Simulation summary

We ran PBEsol on CaPd2Si2 (space group I4/mmm) and found that its bulk modulus B0 is 118 GPa. When TaW3 (space group Cmmm) is calculated with PBEsol, the bulk modulus B0 is 294 GPa. We ran PET-OMAD-S (machine-learned potential) on AsCa6I3P2 (space group C2/m) and found that its bulk modulus B0 is 32 GPa. When CNNb2 (space group P4/mmm) is calculated with PBEsol, the bulk modulus B0 is 329 GPa. When antifluorite Li2Se (space group Fm-3m) (at 3 GPa) is calculated with PBEsol, the bulk modulus B0 is 47 GPa. We ran PBEsol on MgO2Zn (space group P3m1) (+0.75% biaxial strain in the (0001) plane) and found that its bulk modulus B0 is 128 GPa. When TaNbC2 (space group P-6m2) is calculated with PET-OMAD-S (machine-learned potential), the bulk modulus B0 is 265 GPa. We ran PBEsol on AlBN2 (space group R3m) (-1.6% biaxial strain in the (0001) plane) and found that its bulk modulus B0 is 279 GPa. When antifluorite K2S is calculated with LDA, the bulk modulus B0 is 24 GPa. When AgLaSb2 (space group P4/nmm) (at 4 GPa) is calculated with PET-OMAD-S (machine-learned potential), the bulk modulus B0 is 81 GPa. In experiments on AgLaSb2 (P4/nmm) at ambient pressure, the bulk modulus is 74 GPa (powder, synchrotron XRD in a diamond anvil cell). When antifluorite Rb2Te (space group Fm-3m) is calculated with PBEsol, the bulk modulus B0 is 13 GPa. We ran PBEsol on tetragonal perovskite O3PbTi (-2% biaxial strain in the (001) plane) and found that its bulk modulus B0 is 74 GPa. As measured, unstrained O3PbTi (tetragonal perovskite, P4mm) has a bulk modulus of 88 GPa (single crystal, Brillouin light scattering). We ran PBEsol on GaN (-1.5% biaxial strain in the (0001) plane) and found that its bulk modulus B0 is 209 GPa. In the lab, unstrained GaN (P63mc) shows a bulk modulus of 210 GPa (isotropic average of measured elastic constants). We ran PBE+D3(BJ) on 2H-S2Sn (-0.5% biaxial strain in the (0001) plane) and found that its bulk modulus B0 is 37 GPa. In the lab, unstrained S2Sn (P-3m1) shows a bulk modulus of 27.9 GPa. We ran LDA on rock-salt CaSe (space group Fm-3m) and found that its bulk modulus B0 is 57 GPa. When CaSe (Fm-3m) is measured, the bulk modulus is 52 GPa (298 K, isothermal). When B4NP3 (space group P-43m) is calculated with PBE, the bulk modulus B0 is 186 GPa. When K (space group Fm-3m) is calculated with PET-MAD-S 1.6 (machine-learned potential), the bulk modulus B0 is 3 GPa. In experiments on K (Im-3m), the bulk modulus is 3.1 GPa (293 K). When LaNi2P2 (space group I4/mmm) is calculated with PET-OMAD-S (machine-learned potential), the bulk modulus B0 is 120 GPa. When CuRu3 (space group P4/mmm) is calculated with PBEsol, the bulk modulus B0 is 280 GPa. When α-AlF3 (space group R-3c) is calculated with PBEsol, the bulk modulus B0 is 41 GPa. As measured, AlF3 (R-3c) has a bulk modulus of 53.06 GPa (powder, 295 K, diamond-anvil X-ray diffraction). When rock-salt BaTe is calculated with PBEsol, the bulk modulus B0 is 32 GPa. In the lab, BaTe (Fm-3m) shows a bulk modulus of 29.4 GPa (high-pressure x-ray diffraction). When CsCl-type CaPd (space group Pm-3m) is calculated with PET-OMAD-S (machine-learned potential), the bulk modulus B0 is 60 GPa. When Pd2Si2Zr (space group I4/mmm) is calculated with PBEsol, the bulk modulus B0 is 177 GPa. When AlPS4 (space group I-4) is calculated with PBEsol, the bulk modulus B0 is 24 GPa.